NbSnPtSe₆ (space group R3), on the lattice of NbSnPtS6 / HISS+SOC / N(E) within ~0.2 eV of EF 0.338 states/eV per atom
Sb₃Se₄ (space group R-3m), -2.4% uniaxial strain along [11-20] / TASK / N(E) within ~0.2 eV of EF 0.261 states/eV per atom
YCoGa₅ (space group P4/mmm), +1.5% biaxial strain in the (001) plane / r2SCAN meta-GGA / N(E) within ~0.2 eV of EF 0.259 states/eV per atom / energy relative to the unstrained structure 4.062 meV per atom / average of the two in-plane principal stresses (tension taken as positive) 2.715 GPa
Sb₂B₂P₃As (space group P3m1), on the lattice of Al2B2P3As / HSE06 hybrid DFT / N(E) within ~0.2 eV of EF 0.275 states/eV per atom
NpCo₂ (space group Fd-3m) / PBEsol+SOC (remark: doubtful: a missing or small moment may come from starting with too little spin, or none) / N(E) within ~0.2 eV of EF 2.385 states/eV per atom / largest atomic spin magnetic moment 0.006 μ_B [lab value: ordered moment 0.5 μB (powder, for Np, 5 K, polarized neutron diffraction at 60 kOe)]
Ti₄MnMoNi₂ (space group P4/mmm) / DFT-LDA / N(E) within ~0.2 eV of EF 0.793 states/eV per atom
PdNi₂B (space group Cmcm) / DFT (PBEsol) / N(E) within ~0.2 eV of EF 0.632 states/eV per atom
Pd₃Cu₂ (space group R-3m) / r2SCAN+SOC / N(E) within ~0.2 eV of EF 0.960 states/eV per atom